Simulation summary

Within r2SCAN, Al2Ir3Fe [P-3m1] is found to have a net magnetization of 0.74 μB per atom. Within r2SCAN+rVV10, Sn3HfS7Se [P3m1] is found to have an a-axis lattice constant of 3.673 Å, a lattice parameter c of 23.93 Å, a mass density of 4.977 g/cm3 and a mean nearest-neighbour (NN) spacing of 2.577 Å. Within PBEsol, GaHgSbTe [R3m] is found to have a B0 of 46 GPa. Nb2Ta3MoC3 [P3m1] was studied in LDA (remark: doubtful), where its density of electronic states g(E) within roughly 0.2 eV on either side of the Fermi level equals 0.361 states/eV per atom. ordered SrS0.5Se0.5 [R-3m] was studied in LDA, where its atomic volume equals 27.3 Å³/atom. Within LDA, InGa2AlAs4 [Pmm2] (+2.4% biaxial strain in the (100) plane) is found to have an atomic volume of 24.3 Å³/atom. ZnHgYLa [F-43m] was studied in r2SCAN, where its mass density equals 7.761 g/cm3, its mean nearest-neighbour (NN) spacing equals 3.249 Å, its a-axis lattice constant equals 7.504 Å and its mean distance d_avg of the 8 nearest atoms from the Hg site equals 3.249 Å. CoRuTa [P6_3/mmc] was studied in LDA, where its density of electronic states g(E) within roughly 0.2 eV on either side of the Fermi level equals 0.658 states/eV per atom. ZnLaMg [P-62m] was studied in BEEF-vdW, where its formation enthalpy equals -0.28 eV per atom. Within r2SCAN+SOC, Ag3LiPd2Y6 [I4mm] is found to have a density of electronic states g(E) within roughly 0.4 eV on either side of the Fermi level of 0.686 states/eV per atom. Within MACE-MPA-0 (machine-learned potential), BiZrLaO6 [P312] is found to have a B0 of 115 GPa. Within PBEsol, IrPt2Fe [Pmmm] (remark: not the ground state) is found to have a density of electronic states g(E) within roughly 0.2 eV on either side of the Fermi level of 1.278 states/eV per atom, a ⟨vF⟩ of 2.712 10⁵ m/s, a spin polarisation near the Fermi level of -3.36 %, a polycrystalline shear modulus in the Voigt-Reuss-Hill approximation of 109.6 GPa, a VRH Young's modulus of 289.7 GPa and a maximum local spin moment of 2.931 μ_B. Within r2SCAN, Pb2Rh [Fm-3m] (remark: doubtful) is found to have a density of electronic states g(E) within roughly 0.4 eV on either side of the Fermi level of 0.530 states/eV per atom. half-Heusler PtScSb was studied in sX-LDA, where its atomic volume equals 20.4 Å³/atom. InRuSr2O6 [Fm-3m] was studied in WC (remark: not the ground state), where its net magnetization equals 0.30 μB per atom. Within TM, ZnPtTi [P-3m1] is found to have a density of electronic states g(E) within roughly 0.2 eV on either side of the Fermi level of 0.357 states/eV per atom. Within MACE-MPA-0 (machine-learned potential), MnCr2CuN [P4/mmm] is found to have a B0 of 172 GPa. Al5Ni4Ta [P4/mmm] was studied in PBEsol, where its elastic stiffness constant C33 equals 219.9 GPa, its elastic stiffness constant C44 equals 127.0 GPa, its Hill-averaged Poisson ratio equals 0.283, its aggregate compressional wave velocity VP equals 6.309 km/s, its polycrystalline shear wave velocity equals 3.472 km/s and its Debye temperature ΘD from the average sound velocity equals 494.8 K. When CaZrO3 (Pm-3m) is measured, the volume is 12.99 Å³/atom (diffraction). calcium zirconium trioxide (CaZrO3) [R-3c] was studied in r2SCAN, where its atomic volume equals 13.2 Å³/atom. Within PET-OMat-S (machine-learned potential), V4MoHf [F-43m] is found to have a polycrystalline shear modulus in the Voigt-Reuss-Hill approximation of 35.62 GPa, a VRH Young's modulus of 99.57 GPa, an elastic stiffness constant C11 of 209.1 GPa, an elastic stiffness constant C12 of 139.0 GPa, an elastic stiffness constant C44 of 35.98 GPa and a Hill-averaged Poisson ratio of 0.398. ordered Mg0.5Zn0.5S0.25Se0.75 [P3m1] (+2% uniaxial strain along [11-20], other dimensions held) was studied in B1WC, where its calculated direct band gap equals 2.467 eV. Within r2SCAN, Zn2Pb2MgSe5 [I-4m2] is found to have an atomic volume of 29.2 Å³/atom. Within r2SCAN, ordered Sn0.6Ge0.4 [Imm2] (at 2 GPa) is found to have an atomic volume of 29.1 Å³/atom. Within PET-OMat-S (machine-learned potential), NaK2I3 [Immm] is found to have a polycrystalline shear modulus in the Voigt-Reuss-Hill approximation of 6.00 GPa, a VRH Young's modulus of 15.31 GPa, a Hill-averaged Poisson ratio of 0.276, an aggregate compressional wave velocity VP of 2.486 km/s, a polycrystalline shear wave velocity of 1.383 km/s and a Debye temperature ΘD from the average sound velocity of 131.4 K. Within PBEsol, PbMgSeS [I4_1md] is found to have an atomic volume of 23.4 Å³/atom. Within HSE06, Fe4Al3 [I4/mmm] (+1.5% uniaxial strain along [001]) is found to have a calculated Eg of 0.00 eV. AlAgCo2 [P3m1] was studied in PBEsol, where its B0 equals 154 GPa. Within TASK, HgMnCl2 [C2/m] (+2.4% biaxial strain in the (010) plane) is found to have a net magnetization of 0.00 μB per atom. Within PBEsol, PdPtTe4 [P-3m1] is found to have an electrical resistivity at 300 K of 18.7 μΩ·cm. Zn3PbSe2Te2 [Cm] was studied in PBEsol, where its mean interatomic distance between zinc and its 4 nearest neighbouring atoms equals 2.576 Å. Within PBEsol, BiInTe2 [R-3m] (remark: without LO-TO splitting) is found to have a highest phonon wavenumber at q = 0 (without LO–TO splitting) of 104 cm^-1. GaAl2CuLa [I4mm] was studied in rMS-RPBEl, where its atomic volume equals 19.4 Å³/atom.